Simulation summary

Compound	Symmetry	System	measured	Method	Calculated band-gap energy [eV]
tetragonal SrAl4	I4/mmm, tetragonal	(100)-oriented surface, 6.6 Å film	-	DFT (PBEsol)	0.00
orthorhombic Ta2O5	Cmmm, orthorhombic	(010)-oriented surface, 13.1 Å film	bulk Ta2O5 (phase not stated): band gap = 4.0 eV	r2SCAN meta-GGA	1.38
monoclinic ZrSiN2O	Cc, monoclinic	-	-	HSE03	4.46
quartz-type GeO2	-	-	band gap = 6.6 eV (hexagonal, quartz type)	PBE0	6.08
rhombohedral CoNi	R-3m, rhombohedral	(11-20)-oriented surface, 6.1 Å film	-	r2SCAN+rVV10	0.00
NbWMo	-	(010) surface slab, about 9 Å thick (on the ordered crystal's own axes)	-	revPBE	0.00
LiCl	P63mc	(11-20) surface, 5.9 Å film	bulk LiCl (NaCl structure, Fm-3m): band gap = 9.5 eV (approximate value)	vdW-DF-cx	5.98
cubic CsRbScInF6	F-43m, cubic	-	-	HSE06 hybrid DFT	5.03
alpha-PbO	P4/nmm, tetragonal	two-dimensional structure, 3 layers	bulk PbO (α-PbO litharge, tetragonal, P4/nmm): band gap = 1.92 eV	HSE06@PBE	2.48
monoclinic IrPtSi2	P21/m, monoclinic	(001)-oriented surface, 6.0 Å film	-	r2SCAN+SOC	0.00
C54 TiGe2	Fddd, orthorhombic	(010)-oriented surface, 4.3 Å film	bulk TiGe2 (Fddd): band gap = 0 eV (metallic, no gap)	vdW-DF2	0.00
BaSO3	Pnma	-	-	optB88-vdW	4.67
rhombohedral Bi2SSeTe	R3m, rhombohedral	-	-	HSE06@PBE	0.34
GeBi2Te4	R-3m	-	band gap = 0.18 eV	DFT-LDA	0.48
monoclinic LiAg3Cl4	C2/m, monoclinic	(100)-oriented surface, 12.8 Å film	-	HSE06@PBE	3.08
LaAl2GaO6	R3	-	-	PBE0	6.46
monoclinic Si	C2/m, monoclinic	-	Si (cubic, Fd-3m): band gap = 1.11 eV	DFT (PBE)	0.28
tetragonal CuI	-	two-dimensional structure, 3 layers	bulk CuI (γ, F-43m): band gap = 3.1 eV (direct)	GLLB-SC	3.48
monoclinic Nb2O5	Cm, monoclinic	-	Nb2O5 (phase not stated): band gap = 3.49 eV (approximate)	LAK	3.06
orthorhombic Cd3SeTe2	Imm2, orthorhombic	(010)-oriented surface, 13.8 Å film	-	HSE06@PBE	1.70
cubic HgTe	F-43m, cubic	(110)-oriented surface, 11.7 Å film	bulk HgTe (zincblende, F-43m): band gap = 0.0 eV (298 K, zero-gap, direct)	HSE06 hybrid DFT	0.90
2H beta-GaSe	-	-	band gap = 1.92 eV (powder, diffuse reflectance)	DFT-LDA	0.61
InAlP2	Pmc21	(010) surface, 20.8 Å film	Al0.5In0.5P (alloy, F-43m): smallest direct gap = 2.61 eV (film, 6e+17 carriers per cm³, p-type cladding layer in laser structure, photoreflectance)	DFT (PBE)	1.44
monoclinic ZrTiGe2Si2	C2, monoclinic	(100)-oriented surface, 4.4 Å film	-	DFT-LDA	0.00